| crystal | space group | system | method | remark | result | experiment |
|---|---|---|---|---|---|---|
| trigonal Mo₂W(0001) slab | P-3m1, trigonal | film 10.9 angstroms in thickness | LDA | - | DOS within ~0.2 eV of EF 0.693 states/eV per atom | - |
| BiPd | P63/mmc | - | PBEsol | - | ΔHf -0.3 eV per atom | - |
| Zr2Si | I4/mcm | (101) surface, 6.2 Å film | PBEsol | - | mean distance to the closest neighbouring atom 2.703 Å; extent of the slab's atomic coordinates along the surface normal 4.588 Å; minimum distance between any two atoms 2.636 Å | - |
| hexagonal N₃NbTa₂ | P-6, hexagonal | C-on-N substitution, 1 in every 18 substituted | PBEsol | doubtful: it includes the strain energy of another functional's geometry | substitutional energy 2.0 eV | - |
| tetragonal thorium oxyselenide | P4/nmm, tetragonal | neutral vacancy on the O sublattice, 24 atoms per supercell | PBEsol | - | theoretical largest spacing between adjacent energy levels near the Fermi level 0.398 eV; theoretical occupied-unoccupied gap 0.377 eV | undoped ThOSe (P4/nmm): band gap 1.65 eV (single crystal, single-crystal optical absorption) |
| γ-TiCu | P4/nmm | (101) surface, 16.6 Å film | r²SCAN | - | theoretical band gap Eg 0.0 eV | - |
| monoclinic MoSi₄W | P2₁/m, monoclinic | neutral vacancy on the Si sublattice (next to 3 Mo, 5 Si and 2 W), 24-atom cell, chemical potentials of the pure elements | MACE-MPA-0 (machine-learned potential) | - | formation energy E_f 2.0 eV | - |
| W2S3Se | P3m1 | neutral Se vacancy, 24-atom cell | PBE+D3(BJ) | - | average outward breathing displacement of the defect's nearest neighbours -0.064 Å; largest displacement magnitude among host-lattice atoms 0.081 Å | - |
| wulfenite (lead molybdate) | I4₁/a, tetragonal | (001) facet, film 12.0 angstroms in thickness | WC | - | electron affinity χ 4.4 eV | - |
| triclinic S₄Se₅ | P1, triclinic | - | rev-vdW-DF2 | doubtful: it includes the strain energy of another functional's geometry | ΔH_mix from the P3221 end members Se and S 34.73 meV per atom | - |
| 4H-cadmium iodide | P6₃mc, hexagonal | atomically thin sheet, 3L | r2SCAN+D3(BJ) | - | cleaving energy 0.2 J m-2 | - |
| orthorhombic CHf₂N₂Zr | Imm2, orthorhombic | neutral vacancy on the Zr sublattice, 30-atom cell, chemical potentials of the pure elements | PBEsol | - | formation energy E_f 4.6 eV | - |